Hg3S2Te [C2], C2 order with 13% unlike pairs; MACE-MPA-0+D3(BJ) (machine-learned potential); cell volume per atom: 26.2 Å³/atom
cadmium(II) telluride (CdTe) [P63/mmc]; DFT (PBE); cell volume per atom: 28.9 Å³/atom; vs measured: CdTe (F-43m): volume 34.01 Å³/atom (diffraction)
AlB2-type lutetium diboride, biaxial ε∥ = -0.5%, (0001) plane; DFT (r2SCAN); cell volume per atom: 11.1 Å³/atom; vs measured: unstrained LuB2 (P6/mmm): volume 11.26 Å³/atom (diffraction)
Al3As2Sb [P3m1], biaxial ε∥ = +1.5%, (10-10) plane; r2SCAN+rVV10; cell volume per atom: 25.3 Å³/atom
CrB-type strontium monosilicide; DFT (PBE); cell volume per atom: 27.8 Å³/atom; vs measured: volume 27.64 Å³/atom (diffraction)
Fe2PtPd3Ni2 [Pmm2], biaxial ε∥ = +0.8%, (001) plane; DFT (PBEsol); cell volume per atom: 13.1 Å³/atom
tin(II) oxide (SnO) [Cmce], initial space group Cmc21; rev-vdW-DF2; cell volume per atom: 18.0 Å³/atom; vs measured: SnO (P4/nmm): volume 17.46 Å³/atom (diffraction)
PbHgSSe [Pmm2], at 4.5 GPa; DFT (PBEsol); cell volume per atom: 22.9 Å³/atom